Calculated properties

the titanium tin telluride TiSnTe4 (space group P3m1, trigonal) was studied in PBE+D3(BJ), where its V/N equals 28.5 Å³ per atom.
Within PET-MAD-S 1.6+D3(BJ) (machine-learned potential), Ba2Cd2BiAsF2 (space group P4mm, tetragonal) ((001) biaxial strain, ε = -0.5%) is found to have a V/N of 24.6 Å³ per atom.
Within PET-OMat-S (machine-learned potential), the manganese telluride MnTe (space group Cmcm, orthorhombic) (remark: doubtful: it relaxed to a cell whose proportions differ from the given one's by over 8%) is found to have a V/N of 23.2 Å³ per atom. Experimentally, MnTe (P63/mmc) has a volume of 25.08 Å³/atom (diffraction).
Y2PCl3 (space group P4/mmm, tetragonal) (uniaxial [110] strain of +3%) was studied in GGA-PBEsol, where its V/N equals 26.5 Å³ per atom.
the strontium tantalum tin oxide Sr2TaSnO6 (space group P4/mmm, tetragonal) (under an applied pressure of 10 GPa) was studied in GGA-PBE, where its V/N equals 13.2 Å³ per atom.
intermetallic Fe8CuNi3 (space group P-3m1, trigonal) was studied in MACE-MPA-0 (machine-learned potential), where its V/N equals 11.8 Å³ per atom.
Sr2ScNbO6 (space group P4/mmm) was studied in GGA-PBE, where its V/N equals 13.7 Å³ per atom.
Hf2SSe3 (space group P-3m1, trigonal) ((0001) biaxial strain, ε = -2%) was studied in PBE+D3(BJ), where its V/N equals 22.8 Å³ per atom.
CeScSi-type GdTiGe ((001) biaxial strain, ε = -1%) was studied in GGA-PBEsol, where its V/N equals 20.4 Å³ per atom. Measurements on unstrained GdTiGe (I4/mmm) find a volume of 21.33 Å³/atom (diffraction).
the barium tantalum tin oxide Ba2TaSnO6 (space group P4/mmm, tetragonal) was studied in GGA-PBE, where its V/N equals 15.4 Å³ per atom.
the hafnium tin oxide HfSnO4 (space group I41/a, tetragonal) (under an applied pressure of 12 GPa) was studied in MS2, where its V/N equals 10.6 Å³ per atom.
Within MACE-MPA-0 (machine-learned potential), the manganese iron nitride Mn2Fe2N (space group Cmmm, orthorhombic) is found to have a V/N of 10.3 Å³ per atom.